DFT results

At the DFT-HSE06 level, LiI in #225 (remark: without LO-TO splitting) shows a highest zone-center phonon frequency of 114 cm-1. When LiI (Fm-3m) is measured, the highest zone-centre phonon is 144 cm⁻¹ (film, far-infrared transmission).